Within DFT-PBEsol, Mg2Cd4ZnS7 (R3m) is found to have a calculated band gap of 1.43 eV.
Within DFT-r2SCAN, CoAgCu3 (R3m) is found to have a calculated band gap of 0.00 eV.
HfNiCuAl (Imm2) was studied in N12, where its calculated band gap equals 0.00 eV.
Ba4SeS2Te (Pmmm) (+1.5% uniaxial strain along [001], other dimensions held) was studied in N12, where its calculated band gap equals 1.86 eV.
In6AsSb5 (Pmm2) (in the Ga6AsSb5 lattice) was studied in rMS-RPBEl, where its calculated band gap equals 0.36 eV.
Within DFT-HSE06, ordered Ge0.75Si0.25 (P-4m2) is found to have a calculated band gap of 0.97 eV.
Within DFT-PBEsol, W2Al (I4/mmm) (in the V2Al lattice) is found to have a calculated band gap of 0.00 eV.
Within HSEsol, HfVI6 (C2/m) (ε_biax = +1.5% in the (0001) plane, all other strains zero) is found to have a calculated band gap of 2.37 eV.
Within GLLB-SC, CdHgZn2S4 (Cm) (at 4 GPa) is found to have a calculated band gap of 2.17 eV.
Within DFT-HSE06, NaZrS2 (R-3m) is found to have a calculated band gap of 0.00 eV.
Hf2Ta2CN3 (P3m1) (in the Hf2Zr2CN3 lattice) was studied in SG4, where its calculated band gap equals 0.00 eV.
SnPbGe2Te6 (P312) (+0.5% biaxial strain in the (0001) plane) was studied in HSE12s+SOC, where its calculated band gap equals 0.00 eV.
In3AlSbAs3 (Pmm2) (in the In3AlSbP3 lattice) was studied in GW (G0W0@r²SCAN), where its calculated band gap equals 1.20 eV.
Within DFT-PBEsol, NaLi5O6 (Cm) is found to have a calculated band gap of 2.71 eV.
Within DFT-HSE06, CSi3 (P-6m2) (ε_biax = +2.25% in the (0001) plane, all other strains zero) is found to have a calculated band gap of 0.00 eV.
VRuCuAu (Pmmm) was studied in DFT-PBEsol, where its calculated band gap equals 0.00 eV.
Within TASK, MgBe2Se3 (Cc) is found to have a calculated band gap of 4.15 eV.
Within B3LYP, ordered Ga0.5Al0.5N (R3m) (+2% (0001) biaxial strain) is found to have a calculated band gap of 4.25 eV.
ilmenite-type manganese metastannate (R-3) was studied in DFT-HSE06 (remark: not the ground state), where its calculated band gap equals 2.26 eV.
In experiments on BeS (F-43m), the band gap is 5.5 eV. zinc blende beryllium sulfide (F-43m) was studied in WC, where its calculated band gap equals 2.93 eV.
In the lab, PbSe0.5Te0.5 (alloy, Fm-3m) shows a band gap of 0.3 eV (300 K, optical gap). Within DFT-r2SCAN, ordered PbSe0.5Te0.5 (P-6m2) is found to have a calculated band gap of 1.18 eV.
Within DFT-r2SCAN, MgGa5 (P-62m) is found to have a calculated band gap of 0.00 eV.
Hf2N2S (Immm) (in the Hf2N2Se lattice) was studied in DFT-HSE06, where its calculated band gap equals 3.22 eV.
Within DFT-HSE06, BiCuO2 (P6_3/mmc) is found to have a calculated band gap of 1.50 eV.